Calculated properties

formula	space group	system	method	remark	result	observed
Ho$_{3}$Ac(OH)$_{12}$	Cm, No. 8	-	r2SCAN meta-GGA	-	E$_{form}$ -2.1 eV/atom	-
HfO$_{2}$	P-3m1, No. 164	-	r²SCAN+rVV10	-	magnetic moment 0.0 Bohr magnetons per atom	-
CdBiSb	P1	-	r²SCAN+rVV10	-	volumetric mass density 8.46 g/cm3; decomposition energy (negative if stable) 116 meV/atom; crystal binding energy relative to isolated atoms 2.14 eV/atom; electronic DOS g(E$_{F}$) 0.38 per eV per atom	-
Sr$_{2}$B$_{5}$O$_{9}$(OH)·H$_{2}$O	P1, No. 1	-	r2SCAN meta-GGA	-	average volume per atom 10 Å^3/atom	volume 9.97 Å³/atom (296 K, diffraction)
Th5Pt2In4	Pbam	(310) surface	r2SCAN meta-GGA	-	work function 3.5 eV	-
Ca2SnSe3	C2/m	-	r2SCAN meta-GGA	-	magnetic moment 0.0 Bohr magnetons per atom	-
Tl4Ru4O13	F-43m	-	r2SCAN meta-GGA	-	max. atomic moment 0.97 μ_B; J$_{s}$ 0.00 T; abs(P(E$_{F}$)) 0.00 %; energetic preference for ferromagnetism over the lowest-lying alternative ordering -11 meV per magnetic atom	-
V$_{2}$MoO$_{7}$	Pa-3, No. 205	-	r2SCAN meta-GGA	-	E$_{form}$ -2.4 eV/atom	-
Mn$_{3}$AlC	Pm-3m, No. 221	-	r2SCAN meta-GGA	-	average volume per atom 12 Å^3/atom	-
Ru$_{3}$OsGeSi$_{3}$	P2$_{1}$, No. 4	-	r2SCAN meta-GGA	-	magnetic moment 0.0 Bohr magnetons per atom	-
Na$_{3}$Li$_{2}$Cu$_{5}$O$_{6}$F$_{2}$	P2$_{1}$/m, No. 11	-	r2SCAN meta-GGA	-	incompressibility 54 GPa	-
Ba$_{8}$Sr$_{8}$Ca$_{7}$GdMo$_{8}$O$_{47}$N	P1, No. 1	-	r2SCAN meta-GGA	without LO-TO splitting	ω$_{max}$(Γ) 943 1/cm	-
Hg$_{2}$Ti$_{4}$N$_{3}$	P-3m1, No. 164	-	r2SCAN meta-GGA	-	volumetric mass density 9.16 g/cm3; crystal binding energy relative to isolated atoms 5.12 eV/atom; electronic DOS g(E$_{F}$) 0.526 per eV per atom	-
WNiPt (010) surface	C2/c, No. 15	without spin polarization	r2SCAN meta-GGA	-	work function 5.3 eV	-
Na$_{2}$ZnGeO$_{4}$	Pna2$_{1}$, No. 33	-	r2SCAN meta-GGA	-	incompressibility 74 GPa	-
Y$_{2}$S$_{3}$	Pnma, No. 62	-	the study of doping limits (r²SCAN+rVV10, against HSE06's band edges)	-	p-type Fermi level limit above E$_{v}$ 0.03 eV; n-type doping limit below the CBM -1.22 eV	-
RbAlSi	Pnma, No. 62	without spin polarization	r²SCAN+rVV10	-	theoretical energy gap 0.8 eV	-
K$_{4}$In$_{4}$Ta$_{5}$W$_{3}$O$_{24}$	R3m, No. 160	-	r2SCAN meta-GGA	the magnetic order is undecided	max. atomic moment 0.23 μ_B; J$_{s}$ 0.04 T; abs(P(E$_{F}$)) 61 %; energetic preference for ferromagnetism over the lowest-lying alternative ordering 0.5 meV per magnetic atom	-
Cs$_{6}$Na$_{3}$Cl$_{2}$	P4/mbm, No. 127	-	HSE06 hybrid DFT	-	theoretical energy gap 0.0 eV	-
InS	P6$_{3}$/mmc, No. 194	-	r²SCAN+rVV10	-	theoretical energy gap 1.2 eV	InS (orthorhombic, Pnnm): band gap 2.11 eV (single crystal, 10 K, optical absorption)
Fr2Sc4O7	P21/c	(010) surface	r²SCAN+rVV10	-	VBM depth below vacuum 3.3 eV	-
PaV31C31H	C2/m	-	r2SCAN meta-GGA	-	volumetric mass density 6.17 g/cm3; decomposition energy (negative if stable) 105 meV/atom; crystal binding energy relative to isolated atoms 6.59 eV/atom; electronic DOS g(E$_{F}$) 0.49 per eV per atom	-
Tm$_{2}$OS$_{2}$	P2$_{1}$/c, No. 14	-	r²SCAN+rVV10	4f levels left out	theoretical energy gap 3.0 eV	-
Mg14GeTe16	Cmm2	-	r²SCAN+rVV10	-	volumetric mass density 3.91 g/cm3; decomposition energy (negative if stable) 38 meV/atom; crystal binding energy relative to isolated atoms 3.13 eV/atom	-
Zr$_{2}$AgH$_{3}$	P4/nmm, No. 129	-	r2SCAN meta-GGA	-	E$_{form}$ -0.5 eV/atom	-
Ti$_{5}$Re$_{2}$O$_{14}$	P2$_{1}$/c, No. 14	-	HSE06 hybrid DFT	-	theoretical direct band gap 1.63 eV	-
BaZnIn$_{6}$	P4/mmm, No. 123	-	r2SCAN meta-GGA	-	mean energy for a set of vacant lattice sites 0.34 eV	-
Ca$_{4}$Pd$_{3}$C$_{12}$	P-3m1, No. 164	-	r2SCAN meta-GGA	-	magnetic moment 0.0 Bohr magnetons per atom	-
CrBO$_{3}$	Pnma, No. 62	-	r²SCAN+U, at 300 K with vibrations	-	atomic volume at 300 K with phonon contributions (r2SCAN+U) 9.04 Å^3/atom	CrBO3 (R-3c): volume 8.59 Å³/atom (diffraction)
Sr6Fe4O13	Cmmm	-	r²SCAN+U	-	max. atomic moment 3.80 μ_B; J$_{s}$ 0.00 T; energetic preference for ferromagnetism over the lowest-lying alternative ordering -16 meV per magnetic atom	-
Ba$_{8}$Hf$_{6}$O$_{19}$(O$_{2}$)	P1, No. 1	-	r2SCAN meta-GGA	-	incompressibility 130 GPa	-
Ta$_{2}$Mn$_{2}$SiP	Pmc2$_{1}$, No. 26	-	r²SCAN+rVV10	-	magnetic moment 0.0 Bohr magnetons per atom	-